First-principles data

## monoclinic Sc2AlN3 in P2_1/m
PBEsol results
cell volume per atom: 10.2 Å³/atom

## monoclinic Nb2As3P in C2/m, (1 0 0)-oriented surface, 9.2 Å thick film
PBE results
calculated energy gap: 0.00 eV

## monoclinic InGa5P3As3 in Pm, sulfur incorporated on the phosphorus sublattice (S_P) (next to 3 Ga and 1 In), 1 in every 6 substituted
PET-OMat-S (machine-learned potential) results
substitutional energy: -0.03 eV

## orthorhombic MgZnO2 in Cmmm
SevenNet-l3i5 (machine-learned potential) results
cell volume per atom: 12.9 Å³/atom

## WMoTe3S, sheet
optB88-vdW results
remark: doubtful
electronic density of states near the Fermi level (within about 0.4 eV): 0.272 states/eV per atom

## monoclinic ZrTi3O8 in P2, neutral missing oxygen atom (v_O) (site 1 of 4), vs. pure elements, 24 atoms/cell
r2SCAN results
energy of formation: 6.02 eV

## monoclinic InAlGa4N6 in Cm
PET-MAD-S 1.6 (machine-learned potential) results
shear modulus (VRH average): 99.45 GPa
VRH Young's modulus: 252.8 GPa
highest phonon frequency at q = 0 for the cell used in the calculation: 739.0 cm^-1
enthalpy of mixing ΔH_mix from the Cm end members InGa5N6 and InAl5N6: 6.067 meV atom⁻¹

## monoclinic thorium triselenide (ThSe3) in P2_1/m
MACE-MPA-0+D3(BJ) (machine-learned potential) results
remark: doubtful
shear modulus (VRH average): 10.79 GPa
VRH Young's modulus: 29.23 GPa
Voigt-Reuss-Hill Poisson ratio ν_VRH: 0.355

## monoclinic Ti2SiGe in C2/m
LDA results
bulk modulus K: 139 GPa

## cubic AuMnSn in F-43m
PBE results
electronic density of states near the Fermi level (within about 0.4 eV): 0.298 states/eV per atom
degree of spin polarisation around EF: 35.10 %
highest spin moment of any atom: 4.018 Bohr magnetons
observed: ordered moment = 3.8 μB (for Mn)

## SnSb2Te4 in R-3m, neutral O interstitial, 28-atom cell
r²SCAN+rVV10 results
maximum atomic displacement in the host lattice: 0.558 Å

## delafossite copper aluminum oxide in R-3m, silicon incorporated on the aluminum sublattice (Si_Al), 1 in every 7 substituted
PBEsol results
calculated largest gap near EF: 1.494 eV
calculated energy gap between occupied and unoccupied states: 0.000 eV